Computed values

Calculations on a chromium atom occupying a lutetium lattice site in M'-LuTaO4 (1 of 4 replaced) with r²SCAN yield a calculated widest gap near the Fermi level of 2.700 eV and a calculated gap between filled and empty levels of 2.700 eV.
With HSE06+D3(BJ), we obtain for a neutral gallium vacancy (site 1 of 4) in ordered GaSe0.75S0.25 (Pmn2_1) (simulation box of 32 atoms) a calculated widest gap near the Fermi level of 1.598 eV and a calculated gap between filled and empty levels of 0.000 eV.
When Li3TaO4 (alloy, Fm-3m) is measured, the band gap is 4.65 eV. With GW (G₀W₀@r²SCAN), we obtain for Li3TaO4 (I-43m) a calculated widest gap near the Fermi level of 6.832 eV and a calculated gap between filled and empty levels of 6.832 eV.
Calculations on a sulfur atom occupying a selenium lattice site in NaGdSe2 (R-3m) (dopant: S, 7.14%) with PBE0-1/3 (remark: doubtful: the k-points may have missed a band edge, or a crossing of bands) yield a calculated widest gap near the Fermi level of 4.499 eV and a calculated gap between filled and empty levels of 4.499 eV.